Calculated properties

We ran DFT (PBEsol) on full-Heusler SnHfNi<sub>2</sub> and found that its bulk elastic modulus is 172 GPa.
When SnRb<sub>2</sub>Te<sub>5</sub> (I4/mcm, tetragonal) is calculated with r2SCAN+rVV10, the mass per unit volume is 5.28 g/cm3, the energy above the lowest-energy combination of other phases is -25 meV per atom and the E<sub>coh</sub> per atom is 2.87 eV per atom. In the lab, SnRb2Te5 (tetragonal) shows a density of 5.31 g/cm³ (X-ray density).
We ran r2SCAN, from the Fermi surface on trigonal iridium ditelluride and found that its average plasma frequency (r2SCAN) is 5.06 eV. As measured, IrTe2 (P-3m1) has a plasma energy of 4.84 eV (roughly, in the basal plane, at 300 K, by optical reflectance, on a single crystal).
When titanium monosulfide (P-6m2, hexagonal) is calculated with r2SCAN meta-GGA, the width of the spectral range with hyperbolic behavior is 0.00 eV, the C* is 1, the CIELAB lightness is 75, the a* is 0.00, the color coordinate b* is -1 and the solar absorptance of a flat surface is 50 %.
We ran r2SCAN meta-GGA on SrO<sub>3</sub> (100) (Aea2, orthorhombic) and found that its valence band maximum below the vacuum level is 4.3 eV.
We ran r2SCAN meta-GGA on Bi<sub>2</sub>AuNi (P-3m1, trigonal) and found that its TDDFT reflectance at 58.4 nm is 3.1 %, its TDDFT reflectance at 30.4 nm is 0.64 %, its absorption length at 58.4 nm (TDDFT) is 19.7 nm and its absorption length at 30.4 nm (TDDFT) is 15.1 nm.
We ran r2SCAN+rVV10 on In<sub>2</sub>MgSr (102) (Pnma, orthorhombic) and found that its surface energy per unit area is 0.8 J m-2.
When the (014) surface of DyTaN2 (Pnma) is calculated with r2SCAN meta-GGA, the surface energy per unit area is 2.0 J m-2.
We ran G₀W₀@r2SCAN (with r2SCAN's spin-orbit coupling added) on Ga2GeSe (I-42d) and found that its calculated direct bandgap E<sub>g</sub>,dir (G0W0 with SOC) is 1.05 eV and its calculated offset of the smallest direct gap above the band gap in G0W0 with SOC is 0.00 eV.
We ran r2SCAN meta-GGA on Ga<sub>2</sub>CoY (Cmmm, orthorhombic) and found that its net spin moment is 0.0 μB/atom.
We ran r2SCAN meta-GGA on K2HgSnSe4 (I-42m) and found that its maximum directional lattice thermal conductivity at 300 K from the Boltzmann transport equation with r2SCAN is 1.16 W/(m K).
We ran r2SCAN meta-GGA on WVZr (Imma, orthorhombic) and found that its G is 49 GPa and its elastic modulus (E) is 136 GPa.
We ran Boltzmann equation in r2SCAN on BaNa<sub>2</sub>Si<sub>2</sub>O<sub>6</sub> (P2<sub>1</sub>, monoclinic) and found that its r2SCAN BTE coherent share of κ<sub>lat</sub> at 300 K is 27.48 %, its κ<sub>ph</sub> anisotropy ratio (max/min, 300 K, r2SCAN-BTE) is 2.30, its smallest principal value of the lattice thermal conductivity tensor at 300 K calculated with the r²SCAN functional is 0.94 W/(m K), its average frequency-normalised phonon linewidth at 300 K (Boltzmann transport, r2SCAN) is 4.10 % and its average lattice thermal conductivity at 300 K from the Boltzmann transport equation with r2SCAN is 1.47 W/(m K).
We ran r2SCAN meta-GGA on a Bi2MnY6(10-10) slab (P-62m) and found that its vacuum work function is 3.3 eV.
When Pt<sub>3</sub>Fe<sub>13</sub> (100) (Pm-3m, cubic) is calculated with r2SCAN meta-GGA, the surface energy per unit area is 2.5 J m-2.
We ran r2SCANh on malayaite (SnCaSiO<sub>5</sub>) and found that its formation energy per atom is -2.8 eV per atom.
When Ga2SiSe (I-42d) is calculated with r2SCANh, the net spin moment is 0.0 μB/atom.
We ran Boltzmann equation in r2SCAN, with Ag's mass set to 6.9 on silver aluminum telluride (I-42d, tetragonal) (temperature: 300, grain: 20, mass of: Ag, mass: 6.9) and found that its off-diagonal share of the phonon thermal conductivity at 300 K from r2SCAN Boltzmann transport with one atomic species assigned a different mass is 2.46 %, its relative weight of four-phonon processes in the scattering of heat-conducting phonons at 300 K after changing the mass of one atomic species (r2SCAN Boltzmann transport) is 19.1 %, its mean free path Λ<sub>50</sub> at which the normalized cumulative κ<sub>lat</sub> reaches 0.5 (r²SCAN BTE, one element's mass modified, T = 300 K) is 57.4 nm, its lattice thermal conductivity along the a axis at 300 K from the Boltzmann transport equation in r2SCAN with the atomic mass of one element changed is 4.30 W/(m K), its b-direction κ<sub>ph</sub> at 300 K from the Peierls–Boltzmann equation at the r²SCAN level, with one element assigned a different atomic mass is 4.30 W/(m K) and its κ<sub>L</sub> along c at 300 K (r2SCAN BTE, mass of one atomic species changed) is 4.00 W/(m K).
We ran r2SCAN meta-GGA on Cu2MgSiSe4 (Pmn21) (remark: without LO-TO splitting) and found that its highest optical phonon frequency at Γ is 415 cm-1.
When NbTiBi<sub>2</sub>SmO<sub>9</sub> (P2<sub>1</sub>, monoclinic) is calculated with HSEsol (remark: 4f moments left out), the net spin moment is 0.0 μB/atom.
When IrTm<sub>3</sub> (Pnma, orthorhombic) is calculated with r2SCAN meta-GGA, the mass per unit volume is 11.53 g/cm3 and the density of states at the Fermi level is 0.73 per eV per atom.
We ran r2SCAN meta-GGA on OsWB<sub>2</sub> (Amm2, orthorhombic) and found that its current spin polarization P (majority minus minority) is 0.00 %, its ω<sub>p</sub>,min over all directions is 4.69 eV, its plasma frequency maximized over polarization directions is 7.62 eV, its ρ<sub>0λ</sub> is 7.3 10⁻¹⁶ Ω m², its resistivity × electron MFP, best axis is 4.7 10⁻¹⁶ Ω m² and its highest ρλ among the transport axes is 12.4 10⁻¹⁶ Ω m².
When Bi<sub>4</sub>Pb<sub>7</sub>Se<sub>13</sub> (C2/m, monoclinic) is calculated with r2SCAN+rVV10, the volume is 29 Å^3/atom. In experiments on it, the volume is 28.80 Å³/atom (300 K, diffraction).
We ran r2SCAN meta-GGA on Mg<sub>2</sub>K<sub>2</sub>O<sub>3</sub> (10-2) (P2<sub>1</sub>/c, monoclinic) and found that its surface energy per unit area is 0.7 J m-2.